[r2SCAN+D4] ZrCl3 in P63/m, hexagonal: net magnetization = 0.0 Bohr magnetons per atom
[DFT-PBEsol] TaIrBe in Pnma, orthorhombic: net magnetization = 0.0 Bohr magnetons per atom
[r2SCAN+rVV10] CoPt4SnSe12 in C2/m: net magnetization = 0.0 Bohr magnetons per atom
[r2SCAN+rVV10] AgBiSe2 in P63mc, hexagonal: net magnetization = 0.0 Bohr magnetons per atom
[r2SCAN+U+rVV10] KMoCl6 in P21/m, monoclinic: net magnetization = 0.0 Bohr magnetons per atom
[DFT-PBE] Lu7Ni3 in P63mc, hexagonal: net magnetization = 0.1 Bohr magnetons per atom
[DFT-r2SCAN] Bi4MnS7 in C2/m, monoclinic: net magnetization = 0.0 Bohr magnetons per atom
[DFT-r2SCAN] CsHgIrF6 in Imma, orthorhombic: net magnetization = 0.0 Bohr magnetons per atom
[DFT-r2SCAN] Ca6MgNi2 in Immm: net magnetization = 0.0 Bohr magnetons per atom
[r2SCAN+U] Li4Co7O14 in C2/m: net magnetization = 0.0 Bohr magnetons per atom
[DFT-r2SCAN] Mg2SbN3 in P42/mnm: net magnetization = 0.0 Bohr magnetons per atom
[r2SCAN+rVV10] Hg2AlBr4 in P-1: net magnetization = 0.0 Bohr magnetons per atom
[DFT-r2SCAN] CdFe2S4 in I-42m, tetragonal: net magnetization = 0.0 Bohr magnetons per atom
[HSEsol] Rb2LuScCl6 in P-3m1, trigonal: net magnetization = 0.0 Bohr magnetons per atom
[DFT-r2SCAN] LiBaSb in F-43m, cubic: net magnetization = 0.0 Bohr magnetons per atom
[r2SCAN+rVV10] Na2GaAlTe4 in I-42m, tetragonal: net magnetization = 0.0 Bohr magnetons per atom
[DFT-r2SCAN] Cu(BF4)F2 in C2/m, monoclinic: net magnetization = 0.0 Bohr magnetons per atom
[DFT-HSE06] SrGeO3 in R-3, rhombohedral: net magnetization = 0.0 Bohr magnetons per atom
[DFT-r2SCAN] Cr3AlB2 in Pmmm, orthorhombic: net magnetization = 0.2 Bohr magnetons per atom
[DFT-r2SCAN] Sc5Re2C7 in Cmmm, orthorhombic: net magnetization = 0.0 Bohr magnetons per atom
[r2SCAN+rVV10] TlPd2Se3 in P-3m1, trigonal: net magnetization = 0.0 Bohr magnetons per atom
[DFT-r2SCAN] LaMoAsH in P4/nmm, tetragonal: net magnetization = 0.0 Bohr magnetons per atom
[DFT-r2SCAN] KGa3 in I-4m2, tetragonal: net magnetization = 0.0 Bohr magnetons per atom
[r2SCAN+rVV10] CsK4CuSb2 in R-3m, rhombohedral: net magnetization = 0.0 Bohr magnetons per atom
[DFT-r2SCAN] Er2RhPt in P4/mmm, tetragonal (remark: 4f moments left out): net magnetization = 0.0 Bohr magnetons per atom
[r2SCAN+rVV10] Li4H2B4O9 in C2, monoclinic: net magnetization = 0.0 Bohr magnetons per atom
[r2SCAN+U] Rb2FeCl6 in Fm-3m, cubic: net magnetization = 0.4 Bohr magnetons per atom
[DFT-r2SCAN] 3R β-CuSCN in R3m, rhombohedral: net magnetization = 0.0 Bohr magnetons per atom
[DFT-r2SCAN] Na3Au5Si2 in P-3m1: net magnetization = 0.0 Bohr magnetons per atom
[DFT-r2SCAN] FeCo in P4/nmm: net magnetization = 2.4 Bohr magnetons per atom [expt.: Fe0.5Co0.5 (Pm-3m): saturation moment per atom 2.42 μB (magnetization)]
[DFT-r2SCAN] Cs2KZrF6 in I4/mmm (remark: the magnetic order is undecided): net magnetization = 0.0 Bohr magnetons per atom
[DFT-HSE06] Sr3AlN3 in P63/m, hexagonal: net magnetization = 0.0 Bohr magnetons per atom